Simulation summary

| Compound | Space group | Case | measured | Functional | Remark | Result |
|---|---|---|---|---|---|---|
| orthorhombic Mo₃Ta₃W₂ | Imm2 | -0.5% equibiaxial strain in (010) | - | DFT (r2SCAN) | - | a 3.186 Å; unit-cell parameter b 4.592 Å; unit cell dimension c 18.00 Å; D_calc 15.11 g/cc; average nearest-neighbor distance 2.723 Å; d_min(W–first shell) 2.679 Å |
| rhombohedral Cd₆S₅Te | R3 | - | - | B3LYP | - | calculated band gap 2.13 eV |
| monoclinic Hf₄PdPt₃ | Pm | - | - | DFT (r2SCAN) | - | Debye temperature ΘD from the average sound velocity 242.9 K |
| NbRh | Pmma | - | - | PBEsol+DMFT | - | maximum long-time d-shell magnetic moment in the paramagnetic phase 0.166 Bohr magnetons; largest instantaneous d-shell moment m_inst 1.739 Bohr magnetons; m*/m_band 1.144 |
| tetragonal AuIn₂Ti₃ | P4/mmm | +1.5% equibiaxial strain in (001) | - | WC | - | DOS within ~0.2 eV of EF 0.932 states/eV per atom |
| orthorhombic Bi₂SbTi | Cmc2₁ | - | - | AM05 | - | atomic volume 25.1 Å³/atom |
| monoclinic AsFI₂ | Cm | - | - | r²SCAN+D3(BJ) | - | directionally averaged hole effective mass (harmonic mean) 0.572 mₑ; VRH shear modulus G 5.53 GPa; Young's modulus (Voigt–Reuss–Hill average) 13.87 GPa; Poisson's ratio (Voigt–Reuss–Hill average) 0.253 |
| orthorhombic GeNbNi | Pnma | +2% equibiaxial strain in (001) | - | DFT (r2SCAN) | - | a 6.420 Å; unit-cell parameter b 3.830 Å; unit cell dimension c 7.043 Å; D_calc 8.601 g/cc; average nearest-neighbor distance 2.455 Å; d_min(Nb–first shell) 2.690 Å |
| Ge2SSe3 | Cm | - | - | GW (G0W0@HSE06) | - | calculated band gap 3.00 eV |
| Na2YLaTe4 | P2/m | - | - | N12-SX | - | calculated band gap 1.87 eV |
| NbPtS2Te2 | P2/m | - | - | rev-vdW-DF2 | - | DOS within ~0.2 eV of EF 0.548 states/eV per atom |
| monoclinic Ba₆SSe₃Te₂ | C2/m | - | - | PET-OMat-S+D3(BJ) (machine-learned potential) | without LO-TO splitting | highest-frequency Γ mode without LO–TO splitting 165 cm^-1 |
| tetragonal FeN (iron mononitride) | I4/mmm | - | FeN (F-43m): volume = 9.99 Å³/atom (diffraction) | rMS-RPBEl | - | atomic volume 8.4 Å³/atom |
| CuC2N3 | Cmcm | - | - | HSE06+D3(BJ) | - | calculated band gap 3.44 eV |
| orthorhombic BCu₂GaSe₄ | Ama2 | - | - | hybrid DFT (HSE06) | doubtful: it includes the strain energy of another functional's geometry | ΔEf -0.38 eV/atom |
| Sn4Pb2Se3Te3 | P2/m | at 2 GPa | - | DFT (r2SCAN) | - | a 7.522 Å; unit-cell parameter b 4.367 Å; unit cell dimension c 10.72 Å; D_calc 7.114 g/cc; average nearest-neighbor distance 3.039 Å; mean distance d_avg of the 6 nearest atoms from the Pb site 3.132 Å |
| cubic CrTl | Fd3̄m | - | - | HISS | without LO-TO splitting | highest-frequency Γ mode without LO–TO splitting 109 cm^-1 |
| monoclinic ordered In₀.₇₅Al₀.₂₅Sb | P2/m | - | - | SCAN+rVV10 | - | atomic volume 26.5 Å³/atom |
| tetragonal NpPd₂Si₂ | I4/mmm | - | - | rMS-RPBEl | doubtful: the average over energy may be far from the value at the Fermi level itself, and can even change the other way | DOS within ~0.4 eV of EF 1.563 states/eV per atom |
| Cd3HgSeS3 | P1 | - | - | GW (G0W0@r²SCAN) | - | calculated band gap 1.15 eV |
| hexagonal Au₅Ba | P6/mmm | - | volume = 21.23 Å³/atom (diffraction) | DFT-PBEsol | - | atomic volume 22.4 Å³/atom |
| RhSn | Pm-3m | - | - | PET-MAD-S 1.6 (machine-learned potential) | - | relative energy E_rel (reference: P213 structure) 160.2 meV atom⁻¹ |
| hexagonal GePtZn₂ | P6₃/mmc | -1.5% equibiaxial strain in (0001) | - | DFT (r2SCAN) | - | DOS within ~0.2 eV of EF 0.184 states/eV per atom; E_strained − E_unstrained 7.709 meV atom⁻¹; mean biaxial stress (tension positive) -5.283 GPa |
| orthorhombic C₄Ge₂Sn₃V₃ | Pmm2 | - | - | SevenNet-0 (machine-learned potential) | without LO-TO splitting | highest-frequency Γ mode without LO–TO splitting 650 cm^-1 |